Computed values

Q: What does HSE06 give for ZrRhAs (space group #129)?
A: The softest optical mode frequency at q = 0 (negative if unstable) is -61.23 1/cm.

Q: What does PBEsol give for FeTi2S4 (space group #227) (at 6 GPa)?
A: The volume per atom is 16.2 Å³/atom.

Task: estimate the HSE06 result for Hg2MgTe3 (space group #139).
Answer: volume per atom 27.7 Å³/atom

Q: What does AM05 give for NiCuIr (space group #74) (at 4.5 GPa)?
A: The net magnetization is 0.18 Bohr magnetons per atom.

Q: What does HSE06 give for Ga3AlP2As2 (space group #42) (under biaxial strain of +0.5% in the (100) plane)?
A: The maximum distance from P to its first-shell neighbors is 2.393 Å and the strain perpendicular to the (100) plane is -0.264 %.

Q: What does HSE06 give for CrTa4NbSi6 (space group #10)?
A: The electronic density of states near the Fermi level (within about 0.4 eV) is 0.396 states/eV per atom, the spin polarization around the Fermi energy is 1.62 % and the largest local magnetic moment (spin contribution) is 3.261 μB.

Task: estimate the r2SCAN+D3(BJ) result for C4H12P10S8 (space group P-1).
Answer: softest optical mode frequency at q = 0 (negative if unstable) 21.11 1/cm

Task: estimate the CHGNet 0.3.0 (machine-learned potential) result for Mg4HgPbSe4Te2 (space group #8) (under biaxial strain of +1.5% in the (010) plane).
Answer: energy relative to the unstrained structure 0.781 meV/atom and average of the two in-plane principal stresses (tension taken as positive) 0.280 GPa

Q: What does MEAM (force field) give for Fe7Mn3 (space group #156) ([0001]–[11-20] shear strain: +2.25%)?
A: The energy relative to the unstrained structure is 0.648 meV/atom and the stress in shear is 0.773 GPa.

Q: What does r2SCAN-L give for Na2LaSbSe4 (space group #10)?
A: The ΔHf is -1.31 eV per atom.

Q: What does r2SCAN+D3(BJ) give for Ta2GaSe2 (space group #166) (under biaxial strain of +1.5% in the (0001) plane)?
A: The volume per atom is 19.8 Å³/atom.

Q: What does r2SCAN give for TaW2B4 (space group #71) ([100]–[010] shear strain: +3.38%) (remark: doubtful: the differences between the cells may be largely numerical noise or rounding)?
A: The optical reflectance for 589 nm light is 68.05 %, the n(589 nm) is 2.779 and the n(193 nm) is 2.198.

Q: What does rVV10 give for C4H8N2Se4 (space group #12)?
A: The ΔHf is 0.07 eV per atom.

Task: estimate the MACE-MPA-0 (machine-learned potential) result for ordered Nb0.375Ta0.625 (space group #123).
Answer: ΔHf -0.01 eV per atom

Q: What does HSE06 give for InGe2 (space group #139) (remark: doubtful: it relaxed to a cell whose proportions differ from the given one's by over 8%)?
A: The electronic density of states near the Fermi level (within about 0.2 eV) is 0.385 states/eV per atom and the average Fermi velocity is 12.82 10⁵ m/s.

Task: estimate the PET-OMat-S (machine-learned potential) result for ScAs (space group #194).
Answer: volume per atom 21.3 Å³/atom
In experiments on ScAs (Fm-3m), the volume is 20.39 Å³/atom (diffraction).